First-principles data

* tetragonal ScZr2InN (scandium zirconium indium nitride) (space group P4/mmm, tetragonal), neutral oxygen interstitial defect (O_i), 30-atom cell, from the pure elements: OFR2 (remark: doubtful: it includes the strain energy of another functional's geometry) energy of formation -4.06 eV
* monoclinic Ga6Te5Se (space group Cm, monoclinic), atomically thin sheet, 2 layers: LDA (remark: doubtful) ionisation energy 5.13 eV
* rhombohedral CdHg3Se2Te2 (space group R3m, rhombohedral), neutral mercury vacancy (VHg) (next to 4 Se), 32-atom cell, from the pure elements: MS-PBEl (remark: doubtful: it includes the strain energy of another functional's geometry) energy of formation 1.55 eV
* trigonal TlMnAsI6(11-20) surface (space group P312, trigonal), 11.0 Å film: GAM magnetization M 0.56 Bohr magnetons per atom
* trigonal HfZrVS6 (hafnium zirconium vanadium sulfide) (space group P312, trigonal): rVV10 atomic volume 21.2 Å^3/atom
* orthorhombic LaCuO3 (lanthanum copper oxide) (space group Ama2, orthorhombic), zirconium incorporated on the lanthanum sublattice (ZrLa), 1 in 8: r2SCAN ΔE_sub -0.53 eV
* hexagonal YHBrI (space group P6_3mc, hexagonal): HSE06+D3 lattice parameter along the a axis 3.898 Å, lattice constant c 15.09 Å, density 4.962 g cm⁻³, mean nearest-neighbour distance 2.625 Å, average interlayer spacing 7.545 Å
* monoclinic CoNi2Au3Sn6 intermetallic (space group C2/m, monoclinic), (100) surface, 6.3 Å film: HSE03 E_vac − E_F 4.58 eV
* rhombohedral V2AlC (vanadium aluminum carbide) (space group R3m, rhombohedral), (11-20) surface, 8.6 Å film: r2SCAN+D3(BJ)-ATM E_vac − E_F 3.80 eV
* orthorhombic TlTaSe3 (thallium tantalum selenide) (space group Pnma, orthorhombic), (010) surface, 3.6 Å film: r2SCAN ionisation energy 6.24 eV
* NaCl-type SnSe(001) surface, 14.9 Å film: LDA ionisation energy 4.22 eV [experimental value: SnSe (orthorhombic (GeS-type, Pnma)): ionisation energy 4.92 eV ((100) face, XPS secondary cut-off)]
* tetragonal TiGa intermetallic (space group I4_1/amd, tetragonal), (001) surface, 14.4 Å film: HSE06 theoretical energy gap 0.00 eV
* trigonal ZnBi2O6 (zinc bismuth oxide) (space group P-31m, trigonal), neutral zinc antisite on the bismuth site (ZnBi), 27-atom cell, from the pure elements: r2SCAN energy of formation 3.51 eV
* monoclinic Ni3Bi2Te2 (nickel bismuth telluride) (space group C2/m, monoclinic), (001) surface, 11.5 Å film: LDA (remark: doubtful: it includes the strain energy of another functional's geometry) γ_surf 0.55 J/m^2
* monoclinic RhSbO4 (space group P2_1/c, monoclinic): HSE06 lattice parameter along the a axis 5.530 Å, unit-cell edge length b 4.633 Å, lattice constant c 5.593 Å, density 7.233 g cm⁻³, mean nearest-neighbour distance 1.972 Å, β angle of the conventional unit cell 112.3 °
* rhombohedral MnFe3Si4 (manganese iron silicide) (space group R3, rhombohedral), cobalt incorporated on the iron sublattice (CoFe), 1 in 12: HISS electronic density of states near the Fermi level (within about 0.4 eV) 0.170 states/eV per atom, spin polarization ratio near the Fermi energy 1.31 %, net spin magnetic moment per cell 28.98 μB, largest on-site spin moment 3.087 μB
* trigonal TiMo2RuN4 (titanium molybdenum ruthenium nitride) (space group P-3m1, trigonal): HISS electronic density of states near the Fermi level (within about 0.4 eV) 0.371 states/eV per atom
* monoclinic Sr2HfPbO6 (strontium hafnium lead oxide) (space group P2_1/c, monoclinic), (010) surface, 5.9 Å film: HSE06 theoretical E_g^dir 3.503 eV
* barite-type TlO4Cl: HSE06 heat of formation -0.25 eV per atom [experimental value: formation enthalpy -138 kJ/mol (orthorhombic, 298 K)]
* Cs4Li4SeS3 (space group Cm): HSE06 heat of formation -1.13 eV per atom
* cubic Sc6AlGaO (scandium aluminum gallium oxide) (space group F-43m, cubic): r2SCAN transverse wave speed c_T in a polycrystalline solid 3.595 km/s, Debye temperature from elastic constants 447.1 K
* rock-salt BaO (space group Fm-3m, cubic), silicon incorporated on the oxygen sublattice (SiO), 3.7% Si: DD-r2SCANH (remark: doubtful: the cells may be in different spin or electronic states, so their differences needn't come from the stated change) theoretical largest energy gap near the Fermi level 2.093 eV, theoretical energy separation between the highest filled and lowest empty states 2.093 eV [experimental value: undoped BaO (NaCl structure, Fm-3m): band gap 3.98 eV (2 K, direct, at X)]
* tetragonal Cs2GeCl4Br2 (space group I4/mmm, tetragonal): PET-OMAD-S (machine-learned potential) C44 7.86 GPa, Poisson's ratio (Voigt–Reuss–Hill average) 0.251, polycrystalline P-wave velocity 2.268 km/s, transverse wave speed c_T in a polycrystalline solid 1.308 km/s, Debye temperature from elastic constants 137.9 K
* trigonal SrAg2Te2 (strontium silver telluride) (space group P-3m1, trigonal), (11-20) surface, 11.6 Å film: HISS ionisation energy 5.03 eV